Simulation summary

Calculations on a free-standing 2D crystal of InSbTe3 with HSE03 yield a calculated band gap of 0.00 eV.
With PBEsol, we obtain for SiGe3 [P-4m2] (+3.6% biaxial strain in the (001) plane, other dimensions held) a calculated band gap of 0.00 eV.
Calculations on LaLuAl2O6 [P-3m1, No. 164] (P = 5 GPa) with HSE06@PBE yield a calculated band gap of 5.50 eV.
With HSE06@PBE, we obtain for ordered Ba0.5Sr0.5ZrO3 [P4/mmm, No. 123] a calculated band gap of 5.14 eV.
Calculations on Mg2GeSiN4 [Pc] (+2.25% uniaxial strain along [100]) with PBE0 yield a calculated band gap of 5.74 eV.
Calculations on BP [P-6m2, No. 187] ((0001) in-plane biaxial strain of +2%) with HSE06@PBE yield a calculated band gap of 1.12 eV. Measurements on unstrained BP (zinc blende, F-43m) find a band gap of 2.0 eV.
Calculations on NbW3CrN5 [P3m1, No. 156] ((0001) in-plane biaxial strain of -1%) with PBEsol yield a calculated band gap of 0.00 eV.
Calculations on CdSnO3 [C2/m, No. 12] (+1.2% [010] uniaxial strain) with r2SCAN yield a calculated band gap of 1.28 eV. In experiments on unstrained CdSnO3 (Pnma), the optical gap is 3.0 eV (at an unstated temperature).
With PBE0@PBE, we obtain for MgCdSe2 [R3m] a calculated band gap of 2.74 eV.
Calculations on rutile-type ZnF2 with LDA yield a calculated band gap of 3.31 eV. In the lab, ZnF2 (P42/mnm) shows a band gap of 7.0 eV.
Calculations on Mo2Si5C7 [R3m, No. 160] (+3% (0001) biaxial strain, out-of-plane dimension fixed) with PBEsol yield a calculated band gap of 0.00 eV.
Calculations on ordered Ga1.5Al0.5PN [P3m1, No. 156] with optB88-vdW yield a calculated band gap of 0.00 eV.
With HSE06@PBE, we obtain for Ag2HCl [R-3m, No. 166] a calculated band gap of 1.10 eV.
Calculations on ordered W0.5Mo0.5N [P-3m1, No. 164] ((11-20) in-plane biaxial strain of -1%) with revPBE yield a calculated band gap of 0.00 eV.
With GW (G0W0 from PBE), we obtain for TeMoO6 [P4mm, No. 99] a calculated band gap of 1.68 eV.
With PW91, we obtain for W2RuFe3 [Ama2, No. 40] a calculated band gap of 0.00 eV.
Calculations on ordered Ge1.5Si1.5N4 [P-6, No. 174] with r2SCAN yield a calculated band gap of 3.76 eV.
Calculations on a free-standing 2D crystal of Al2BN3 (biaxial in-plane strain ε = +1%) with PBE yield a calculated band gap of 3.15 eV.
With r2SCAN, we obtain for MoReS3Se [P3m1] (+3% biaxial strain in the (0001) plane, other dimensions held) a calculated band gap of 0.00 eV.
With r2SCAN, we obtain for D023 HfAl3 [I4/mmm, No. 139] ((110) in-plane biaxial strain of +2%) a calculated band gap of 0.00 eV. When unstrained HfAl3 (I4/mmm) is measured, the band gap is 0 eV (metallic, no gap).
Calculations on ordered Mg0.125Zn0.875S0.75Se0.25 [P3m1, No. 156] ((0001) in-plane biaxial strain of +3%) with r2SCAN+rVV10 yield a calculated band gap of 2.08 eV.
Calculations on Ga2AlSb3 [Imm2, No. 44] (+3% [100] uniaxial strain) with vdW-DF-cx (remark: doubtful: the gap is so narrow that the bands may be crossed or inverted) yield a calculated band gap of 0.13 eV.
Calculations on BiO2 [P4_2/mnm, No. 136] (P = 2 GPa) with LDA yield a calculated band gap of 0.00 eV. When BiO2 (monoclinic, C2/c) at ambient pressure is measured, the optical gap is 2.0 eV (powder, UV-Vis diffuse reflectance).
Calculations on HgBe3S2Se2 [Pmm2, No. 25] (+2% (010) biaxial strain, out-of-plane dimension fixed) with r2SCAN+SOC yield a calculated band gap of 1.76 eV.
With PBE, we obtain for ordered Ga0.375Al0.625N [Cm, No. 8] a calculated band gap of 3.29 eV.
With HSE06@PBE, we obtain for Cd3ZnS2Se2 [Pm] (+1.2% biaxial strain in the (001) plane) a calculated band gap of 1.76 eV.
With B3LYP, we obtain for NaCaAsO4 [Pnma, No. 62] (+4.5% (001) biaxial strain, out-of-plane dimension fixed) a calculated band gap of 5.43 eV.
With r2SCAN+D3(BJ)-ATM, we obtain for Al5GaP6 [P31m, No. 157] ((0001) in-plane biaxial strain of +0.8%) a calculated band gap of 2.06 eV.
With mBJ, we obtain for Li2BiSbS4 [Pmma] (at 0.5 GPa) a calculated band gap of 0.00 eV.
With PBE, we obtain for ordered Sn0.375Ge0.375Si0.25 [P3m1, No. 156] ((11-20) in-plane biaxial strain of +1%) a calculated band gap of 0.00 eV.
Calculations on BaPbHf2O6 [P4/mmm] with GW (G0W0 from PBE) yield a calculated band gap of 3.99 eV.
Calculations on HfZrO4 [Pc] (+2% biaxial strain in the (100) plane, other dimensions held) with r2SCAN yield a calculated band gap of 4.32 eV.